We ran LDA on HgNa2O2 (space group I4/mmm, no. 139) and found that its volume per atom is 14.2 Å³ per atom. As measured, HgNa2O2 (I4/mmm) has a volume of 15.49 Å³/atom (diffraction).

We ran r2SCAN on body-centered cubic strontium and found that its volume per atom is 55.8 Å³ per atom. Experiment gives Sr (Fm-3m) a volume of 56.32 Å³/atom (diffraction).

When cesium silver antimony bromide double perovskite is calculated with revPBE, the calculated electronic band gap is 0.84 eV. When it is measured, the band gap is 1.64 eV (double perovskite, indirect).

When α-lithium metaaluminate (space group R-3m, no. 166) (shear strain of +3.38% between the [0001] and [1-100] directions) is calculated with AM05, the calculated min. direct gap is 6.476 eV.

When ZnCd2Te3 (space group I-4m2, no. 119) is calculated with LDA, the volume per atom is 30.6 Å³ per atom.

When NiAs-type CuSn (space group P6_3/mmc, no. 194) (6 GPa) is calculated with PBEsol, the lowest zone-center optical phonon frequency (negative if imaginary) is 131.5 1/cm, the 300 K lattice-scattering resistivity in the basal plane is 4.334 μΩ cm, the c-axis electron-phonon resistivity at 300 K is 5.700 μΩ cm, the total EPC strength λ is 0.282 and the electronic mean free path at T = 300 K is 19.94 nm.

We ran optB88-vdW on SnAg2Y (space group Fm-3m, no. 225) (lattice fixed to that of YPd2Sn) and found that its calculated electronic band gap is 0.00 eV.

We ran PET-OMAD-S (machine-learned potential) on MgCdZnTe3 (space group P3m1) and found that its elastic stiffness constant C44 is 12.39 GPa, its Poisson's ratio (Voigt–Reuss–Hill average) is 0.336, its speed of sound (longitudinal, polycrystalline) is 3.418 km/s, its polycrystalline transverse sound velocity is 1.697 km/s and its Debye temperature from elastic constants is 178.9 K.

We ran PBEsol on face-centered tetragonal indium and found that its density of electronic states g(E) within roughly 0.2 eV on either side of the Fermi level is 0.448 states/eV per atom, its average vF is 15.11 10⁵ m/s, its intraband plasma frequency ωp (isotropic average) is 10.73 eV, its Drude plasma frequency for light polarized in the basal plane is 10.92 eV, its free-carrier plasma energy in the c direction is 10.34 eV and its directionally averaged resistivity–mean free path product is 6.933 10⁻¹⁶ Ω m². In experiments on In (I4/mmm), the plasma energy is 10.9 eV (unrestricted Drude plus two-Lorentz fit).

When ω-titanium (-0.5% [1-100] uniaxial strain) is calculated with PBEsol, the bulk resistivity at room temperature is 50.0 μΩ cm. In the lab, unstrained Ti (α hcp, P63/mmc) shows a resistivity of 42 μΩ cm.

When NbSiC2 (space group P3m1, no. 156) is calculated with PBE (remark: doubtful: it includes the strain energy of another functional's geometry), the ΔHf is 0.03 eV/atom.

We ran PBE+D3(BJ) on Zn3NSb (space group Pm-3m) and found that its volume per atom is 15.5 Å³ per atom.